{"compound": "lithium tantalum niobium oxide (Li₂TaNbO₆)", "space_group": "R3", "method": "PBEsol", "V/N [Å³/atom]": 10.5}
{"compound": "tetragonal hafnium dioxide", "method": "PET-MAD-S 1.6 (machine-learned potential)", "V/N [Å³/atom]": 11.1, "experiment": "HfO2 (P21/c): volume = 11.53 Å³/atom (diffraction)"}